Simulation summary

Q: What does MS1 give for a (10-11)-oriented film of MgB2 (about 11 Å thick)?
A: The E_vac − E_F is 3.34 eV.

Q: What does r²SCAN+rVV10 give for the tetragonal Ru3CoAl4(100) surface in I4/mmm, tetragonal (4.2 Å film)?
A: The average DOS within approximately ±0.2 eV of the Fermi level is 0.692 states/eV per atom, the spin polarisation of the electronic states near the Fermi level is -17.98 % and the largest single-site spin moment (m_max) is 1.710 Bohr magnetons.

Task: estimate the DFT-PBEsol result for V substituting for Ta in Mn2Ta2O7 in C2/m (1 in 6) (remark: not the ground state).
Answer: net μ_spin per cell 30 Bohr magnetons and largest single-site spin moment (m_max) 4.122 Bohr magnetons

Task: estimate the DFT-HSE06 result for the monoclinic BaAuBiSe3(010) surface in P21/m, monoclinic (6.4 Å film) (remark: doubtful: the cells may differ in a second way, such as a distortion that only some of them made, so their differences needn't come from the stated change).
Answer: CBM depth below vacuum 3.33 eV

Task: estimate the MACE-MPA-0 (machine-learned potential) result for the neutral niobium vacancy in cubic NbVMo2 in Fm-3m, cubic (32-atom cell, from the pure elements).
Answer: formation energy 3.83 eV

Q: What does r²SCAN+SOC give for the trigonal ScAu2AgGa2(11-20) surface in P-3m1, trigonal (6.7 Å film)?
A: The average DOS within approximately ±0.2 eV of the Fermi level is 0.523 states/eV per atom.

Q: What does HSE03 give for tetragonal TiNb2Ru6Al3 in I4/mmm, tetragonal?
A: The average DOS within approximately ±0.4 eV of the Fermi level is 0.396 states/eV per atom.

Q: What does PET-MAD-S 1.6 (machine-learned potential) give for the rhombohedral Mg2Pb3S4Se(11-20) surface in R-3m, rhombohedral (4.0 Å film)?
A: The γ_surf is 0.24 J m⁻².

Task: estimate the SOGGA result for C substituting for O in Mg2GeO4 in Fd-3m (1 in 32) (remark: doubtful: it includes the strain energy of another functional's geometry).
Answer: ΔE_sub 8.19 eV

Q: What does DFT-HSE06 give for an antimony-for-tellurium substitution (site 5 of 6) in trigonal MgCd4ZnTe6 in P3m1, trigonal (16.7% Sb) (remark: doubtful: a missing or small moment may come from starting with too little spin, or none)?
A: The net μ_spin per cell is 0.000 Bohr magnetons and the largest single-site spin moment (m_max) is 0.000 Bohr magnetons.

Q: What does SCAN+rVV10 give for a bromine-for-tellurium substitution (site 1 of 3) in a sheet of Pt4S2Se3Te3 (1 in 6) (remark: doubtful: it includes the strain energy of another functional's geometry)?
A: The ΔE_sub is 0.17 eV.

Task: estimate the LDA (VWN) result for the cubic MnCoPtAl(110) surface in F-43m, cubic (4.2 Å film) (remark: doubtful).
Answer: spin polarisation of the electronic states near the Fermi level -27.03 %

Task: estimate the DFT (LDA) result for the monoclinic Na2TlAs(010) surface in P21/m, monoclinic (9.1 Å film) (remark: doubtful: it includes the strain energy of another functional's geometry).
Answer: γ_surf 0.51 J m⁻²

Q: What does DFT-PBEsol give for cubic TmFe4Cu3O12 in Im-3, cubic?
A: The a-axis lattice constant is 7.080 Å.
In the lab, it shows a = 7.292 Å (100 K, diffraction).

Task: estimate the DFT-HSE06 result for a nitrogen-for-carbon substitution (site 2 of 2) in rhombohedral Si7C4Ge3 in R3, rhombohedral (6.25% N).
Answer: computed widest DOS gap near the Fermi level E_F 1.169 eV and computed HOMO-LUMO gap 0.000 eV

Task: estimate the DFT-PBEsol result for Fe3Co3Ni4 in P3m1.
Answer: average DOS within approximately ±0.4 eV of the Fermi level 1.131 states/eV per atom, spin polarisation of the electronic states near the Fermi level -37.93 % and largest single-site spin moment (m_max) 2.359 Bohr magnetons

Q: What does HISS give for rhombohedral In3Te2 in R-3m, rhombohedral?
A: The average DOS within approximately ±0.2 eV of the Fermi level is 0.259 states/eV per atom.

Task: estimate the PET-OMat-S+D3(BJ) (machine-learned potential) result for a silver-for-gallium substitution in beta-GaN (1 in 16).
Answer: ΔE_sub 5.64 eV

Task: estimate the r²SCAN+D3(BJ)-ATM result for rhombohedral V7Zn in R-3m, rhombohedral.
Answer: average DOS within approximately ±0.4 eV of the Fermi level 1.117 states/eV per atom

Task: estimate the rVV10 result for a freestanding sheet of monoclinic AsP3 in Pm, monoclinic (3 layers) (remark: doubtful).
Answer: valence band maximum below the vacuum level 4.83 eV

Task: estimate the vdW-DF3-opt1 result for a bismuth-for-tungsten substitution in orthorhombic NbW2MoS8 in Imm2, orthorhombic (1 in 4) (remark: doubtful: it includes the strain energy of another functional's geometry).
Answer: ΔE_sub 5.61 eV

Q: What does DFT-HSE06 give for the tetragonal Mg2SSe(110) surface in I-42d, tetragonal (8.2 Å film)?
A: The CBM depth below vacuum is 2.96 eV.

Q: What does DFT-HSE06 give for orthorhombic NbMoSi in Pnma, orthorhombic?
A: The computed E_g is 0.00 eV.

Task: estimate the DFT-PBEsol result for a barium-for-strontium substitution in hexagonal SrHg3 in P63/mmc, hexagonal (25% Ba).
Answer: average DOS within approximately ±0.4 eV of the Fermi level 0.509 states/eV per atom

Q: What does DFT-PBEsol give for hexagonal Ni3N in P6322, hexagonal?
A: The volume per atom is 9.5 Å^3/atom.

Q: What does DFT-PBEsol give for a (110)-oriented film of VMnAl2 (about 12 Å thick, with In for the outermost Al) (remark: doubtful)?
A: The mean NN distance is 2.490 Å, the thickness between the outermost atoms is 12.25 Å and the nearest-neighbor distance between a substituted site and the rest of the film is 2.729 Å.

Task: estimate the DFT (LDA) result for monoclinic TaMoS2Se2 in P2/m, monoclinic (remark: doubtful: it includes the strain energy of another functional's geometry).
Answer: formation energy from the elements -0.94 eV atom⁻¹

Q: What does r²SCAN+D3(BJ) give for Ce2GeCl2 in P-3m1 (remark: doubtful: the cell isn't fully relaxed)?
A: The volume per atom is 28.2 Å^3/atom.

Task: estimate the DFT-PBEsol result for the (001) surface of ZnVO3 in P-1 (15.0 Å film).
Answer: largest single-site spin moment (m_max) 0.815 Bohr magnetons

Task: estimate the PBEsol0 result for tetragonal Ba3In2O5Cl2 in I4/mmm, tetragonal.
Answer: computed widest DOS gap near the Fermi level E_F 3.582 eV and computed HOMO-LUMO gap 3.582 eV

Q: What does vdW-DF3-opt2 give for WReS4 in Pmmn?
A: The volume per atom is 17.6 Å^3/atom.

Task: estimate the DD-r²SCANH result for a neutral F vacancy in FrSrF3 in Pm-3m (35-atom cell).
Answer: computed widest DOS gap near the Fermi level E_F 7.451 eV, computed HOMO-LUMO gap 2.945 eV, net μ_spin per cell 1 Bohr magnetons and largest single-site spin moment (m_max) 0.027 Bohr magnetons